Calculated properties

- Fe-Co-Ni compound Fe₂CoNi (space group P4mm, tetragonal), uniaxial [110] strain of +4.5%: DFT (PBEsol) volume 11 Å³/atom
- Ge₂Sb₂O₅ (space group P3̄m1, trigonal): rVV10 volume 15 Å³/atom
- cubic cesium cadmium chloride (space group Pm3̄m, cubic), (001) plane strained biaxially by -3%: DFT (PBE) volume 29 Å³/atom; vs expt.: unstrained CsCdCl3 (Pm-3m): volume 28.12 Å³/atom (diffraction)
- Li2CdSiO4 (space group C2221): DFT (PBE) volume 12 Å³/atom; vs expt.: Li2CdSiO4 (Pnma): volume 11.11 Å³/atom (diffraction)
- NdS (space group Fm-3m): r2SCAN meta-GGA volume 24 Å³/atom; vs expt.: volume 23.33 Å³/atom (diffraction)
- ordered K₀.₅Na₀.₅H (space group P4/mmm, tetragonal): PET-OMat-S (machine-learned potential) volume 19 Å³/atom
- Ta₃BiN₄O₄ (space group Cm, monoclinic): LDA+U volume 14 Å³/atom
- kesterite copper zinc germanium selenide, (100) plane strained biaxially by -3%: DFT-LDA volume 20 Å³/atom; vs expt.: unstrained Cu2ZnGeSe4 (I-42m): volume 21.73 Å³/atom (diffraction)
- InGaSeTe (space group P3̄m1, trigonal): optB86b-vdW volume 30 Å³/atom
- NaNbN₂ (sodium niobium nitride) (space group R3̄m, rhombohedral): PET-OMat-S (machine-learned potential) volume 12 Å³/atom
- Ag₂TaNbO₆ (silver tantalum niobium oxide) (space group R3, rhombohedral), (112̄0) plane strained biaxially by +1.6%: CHGNet 0.3.0 (machine-learned potential) volume 13 Å³/atom
- GaB₅N₃P₃ (space group P3m1, trigonal): GFN1-xTB (tight binding) volume 10 Å³/atom